Simulation summary

* NiCoFe2 (Cm): PBEsol near-Fermi-level density of states (DOS, window half-width ≈ 0.2 eV) 0.919 states/eV per atom, average Fermi velocity 2.609 10⁵ m/s, spin polarization near the Fermi level -60.07 %, maximum spin magnetic moment on a single atom 2.590 Bohr magnetons
* CdCuC2O6 (R-3): WC net magnetization 0.10 μB/atom
* ordered Ta1.5Nb0.5O5 (Pm), uniaxially strained by +0.5% along [001]: PBE distance from oxygen to the furthest atom in its first coordination sphere 2.236 angstrom, average transverse strain -0.144 %
* rock-salt ZrN (Fm-3m): PBEsol mean atomic volume 11.8 A^3/atom [observed: volume = 11.99 Å³/atom (diffraction)]